Computed values

PBEsol+D3 predicts that MgSrO<sub>2</sub> [#152] has a lowest optical phonon at the zone centre (negative if imaginary) of 42.22 cm⁻¹.

rMS-RPBEl predicts that wolframite-type MoNiO<sub>4</sub> (uniaxially strained by +2.4% along [100]) (remark: not the ground state) has a largest spin moment on one atom of 1.642 μB. Experiment gives unstrained MoNiO4 (C2/m) an ordered moment of 1.62 μB (for Ni, 1.5 K, neutron powder diffraction).

r2SCAN+rVV10 predicts that HgZnMgCl<sub>6</sub> [#8] (remark: doubtful: it includes the strain energy of another functional's geometry) has a formation energy of -1.44 eV/atom.

MS2 predicts that MoHfSi [#189] has a volume of 16.2 Å³/atom.